Computed values

[DFT-HSE06] ordered In0.5Al0.5P (P-4m2, No. 115), -1% [110] uniaxial strain: computed E_g = 2.24 eV [expt.: In0.5Al0.5P (zincblende random alloy, F-43m): smallest direct gap = 2.6 eV (film, low-temperature optical absorption)]
[DFT-PBE] Nb2Mo (P-3m1, No. 164): computed E_g = 0.00 eV
[r²SCAN+rVV10] HfGeSi2O8 (Immm, No. 71): computed E_g = 3.26 eV
[PBE0@PBE] BiOI, sheet: computed E_g = 3.21 eV
[vdW-DF] ordered Zr0.5Ti0.5O2 (P-4m2, No. 115): computed E_g = 2.44 eV [expt.: Zr0.5Ti0.5O2 (alloy, Pbcn): band gap = 3.65 eV (diffuse reflectance at room temperature)]
[LDA+U] HfSn2GeO8 (P2/m): computed E_g = 0.93 eV
[DFT-PBEsol] InGa2Al3Sb6 (Cm, No. 8): computed E_g = 0.35 eV
[DFT-PBE] BaAg2SnS4 (I222), +6.75% shear strain between [100] and [010]: computed E_g = 0.49 eV [expt.: unstrained BaAg2SnS4 (orthorhombic, I222): band gap = 1.88 eV (single crystal)]
[revPBE+D3(BJ)] CuTe2Br, two-dimensional structure, at the lattice parameters of CuTe2Cl: computed E_g = 0.85 eV
[HSE06@PBE] 19H-SiC: computed E_g = 2.91 eV [expt.: SiC (phase not stated): band gap = 3.2 eV]
[PBE0@PBE] Cd3MgSn2O8 (Pm, No. 6), under biaxial strain of +2% in the (100) plane: computed E_g = 3.04 eV
[PBEsol+D3] AgP2SbSe6 (C2, No. 5): computed E_g = 1.01 eV
[PBE0] CTi2O6 (C222, No. 21): computed E_g = 5.48 eV
[DFT-PBEsol] SnZnSi2O6 (C2/c), +2.25% biaxial strain in the (100) plane: computed E_g = 3.10 eV
[DFT-PBEsol] TiRuFe2O6 (R3, No. 146) (remark: doubtful: the gap is so narrow that the bands may be crossed or inverted): computed E_g = 0.10 eV
[DFT-r2SCAN] Ge2Y2Te5 (P-3m1): computed E_g = 1.03 eV